When InCuIrTi (space group F-43m) (biaxial ε_∥ = -1.6%, (111) plane) is calculated with DFT-r2SCAN, the a-axis lattice constant is 6.264 Å, the density is 11.32 g/cm³, the mean distance to the closest neighbouring atom is 2.679 Å, the distance from copper to the closest atom in its first coordination shell is 2.683 Å, the longest Cu–X distance (X = first-shell neighbor) is 2.798 Å and the strain along the (111) plane normal is 1.978 %.
We ran DFT-r2SCAN on Zn8S5Se2Te (space group P3m1) (+0.75% biaxial strain in the (0001) plane) and found that its a-axis lattice constant is 3.952 Å, its c-axis length is 25.56 Å, its density is 4.655 g/cm³, its mean distance to the closest neighbouring atom is 2.373 Å, its distance from sulfur to the closest atom in its first coordination shell is 2.329 Å and its longest S–X distance (X = first-shell neighbor) is 2.389 Å.
When GeC (space group P3m1) is calculated with r2SCAN+rVV10, the a-axis lattice constant is 2.880 Å, the c-axis length is 10.60 Å, the density is 5.536 g/cm³, the mean distance to the closest neighbouring atom is 1.868 Å, the distance from carbon to the closest atom in its first coordination shell is 1.729 Å and the longest C–X distance (X = first-shell neighbor) is 1.974 Å.
We ran r2SCAN+D3(BJ) on SiH4 (space group C2/c) (at 2 GPa) and found that its a-axis lattice constant is 7.652 Å, its unit-cell edge length b is 3.939 Å, its c-axis length is 7.671 Å, its density is 1.085 g/cm³, its mean distance to the closest neighbouring atom is 1.475 Å and its average nearest-neighbor distance at the 4-coordinate Si site is 1.475 Å.
We ran DFT-r2SCAN on Ga3Fe3Mn2 (space group Pmmm) and found that its a-axis lattice constant is 3.635 Å, its unit-cell edge length b is 3.690 Å, its c-axis length is 7.727 Å, its density is 7.796 g/cm³ and its mean distance to the closest neighbouring atom is 2.587 Å.
When ZrTeSe4 (space group C2/m) (biaxial ε_∥ = +1.5%, (100) plane) is calculated with HSE06+D3, the a-axis lattice constant is 14.13 Å, the unit-cell edge length b is 3.895 Å, the c-axis length is 6.882 Å, the density is 5.349 g/cm³, the mean distance to the closest neighbouring atom is 2.719 Å and the distance from tellurium to the closest atom in its first coordination shell is 2.768 Å.
We ran DFT-r2SCAN on Al4NiRu3 (space group Cmmm) (uniaxial [001] strain of -0.8%) and found that its a-axis lattice constant is 5.885 Å, its unit-cell edge length b is 11.77 Å, its c-axis length is 2.977 Å, its density is 7.569 g/cm³, its mean distance to the closest neighbouring atom is 2.537 Å and its distance from nickel to the closest atom in its first coordination shell is 2.569 Å.
When beta-cristobalite SiO2 (space group I-42d) is calculated with DFT-HSE06, the a-axis lattice constant is 5.032 Å, the c-axis length is 7.332 Å, the density is 2.150 g/cm³, the mean distance to the closest neighbouring atom is 1.609 Å, the distance from silicon to the closest atom in its first coordination shell is 1.609 Å and the longest Si–X distance (X = first-shell neighbor) is 1.609 Å. In experiments on it, a = 5.07, c = 7.17 Å (β-cristobalite). In experiments on SiO2 (hexagonal quartz-like), the density is 2.65 g/cm³.
We ran DFT-PBEsol on Zn2Sn3SeTe4 (space group R3m) and found that its a-axis lattice constant is 4.214 Å, its c-axis length is 51.75 Å, its density is 6.736 g/cm³ and its mean distance to the closest neighbouring atom is 2.948 Å.
We ran DFT-PBEsol on CrRh2 (space group Pnma) and found that its a-axis lattice constant is 4.596 Å, its unit-cell edge length b is 4.184 Å, its c-axis length is 7.953 Å, its density is 11.20 g/cm³ and its mean distance to the closest neighbouring atom is 2.578 Å.
We ran DFT-r2SCAN on LaB4C4 (space group P-6m2) and found that its a-axis lattice constant is 5.396 Å, its c-axis length is 4.642 Å, its density is 3.266 g/cm³ and its mean distance to the closest neighbouring atom is 1.687 Å.
We ran rVV10 on C24H18NPS (space group P-1) (at 2 GPa) and found that its a-axis lattice constant is 9.319 Å, its unit-cell edge length b is 9.254 Å, its c-axis length is 10.55 Å, its density is 1.541 g/cm³, its mean distance to the closest neighbouring atom is 1.170 Å and its distance from nitrogen to the closest atom in its first coordination shell is 1.417 Å. Experiment gives C24H18NPS (P-1) a = 9.731, b = 9.785, c = 11.128 Å (single crystal, 293 K, single-crystal X-ray diffraction, on the paper's own axes).